formula; space group; case; experiment; functional; volume [Å³/atom]
InGaSb2; P3m1; +1% biaxial strain in the (0001) plane; -; WC; 32.6
HfNb3; P4/mmm; -; -; PET-OMat-S (machine-learned potential); 19.3
Na2CO3; C2/m; -; volume = 11.56 Å³/atom (295 K, diffraction); GGA-PBEsol; 11.5
Pb2Rh2O5; P4/mmm; -; -; GGA-PBE; 14.1